| Compound | Space group | Theory | Remark | Result | lab value |
|---|---|---|---|---|---|
| Au3Mn4Ti2 | P4/nmm | r2SCAN | - | maximum local moment m_max 3.99 Bohr magnetons; magnetic polarization J 0.00 T; magnitude of the spin polarization at the Fermi level 0.0 %; magnetic energy difference ΔE = E_other − EFM (lowest-energy other order) -334 meV per magnetic atom | - |
| CoF2 | P42/mnm | r2SCAN+rVV10 | - | maximum local moment m_max 2.58 Bohr magnetons; magnetic polarization J 0.00 T; magnetic energy difference ΔE = E_other − EFM (lowest-energy other order) -16 meV per magnetic atom | ordered moment = 2.57 μB (for Co, at a low temperature) |
| pentlandite-type Co9Se8 | - | r2SCAN | - | maximum local moment m_max 1.28 Bohr magnetons; magnitude of the spin polarization at the Fermi level 18 % | - |
| CoO6V2 | C2/m | r2SCAN+U | - | maximum local moment m_max 2.48 Bohr magnetons; magnetic polarization J 0.00 T; magnetic energy difference ΔE = E_other − EFM (lowest-energy other order) -13.6 meV per magnetic atom | CoO6V2 (P-1): saturation moment per atom = 0.3222 μB (powder, in a saturating field, 2 K, magnetisation isotherm) |
| Ba2FeO3 | P2_1/c | HSE06 | - | maximum local moment m_max 3.21 Bohr magnetons; magnetic polarization J 0.00 T; magnetic energy difference ΔE = E_other − EFM (lowest-energy other order) -5 meV per magnetic atom | - |
| AuCl5Mn | I4 | r2SCAN+U | - | maximum local moment m_max 4.21 Bohr magnetons; magnetic polarization J 0.00 T; magnetic energy difference ΔE = E_other − EFM (lowest-energy other order) -9.2 meV per magnetic atom | - |
| CsVF4 | P4/mbm | r2SCAN+U | the magnetic order is undecided | maximum local moment m_max 1.52 Bohr magnetons; magnetic polarization J 0.24 T; magnetic energy difference ΔE = E_other − EFM (lowest-energy other order) 0.0 meV per magnetic atom | - |
| NiF3 | I41/a | r2SCAN+U | - | maximum local moment m_max 0.99 Bohr magnetons; magnetic polarization J 0.19 T | - |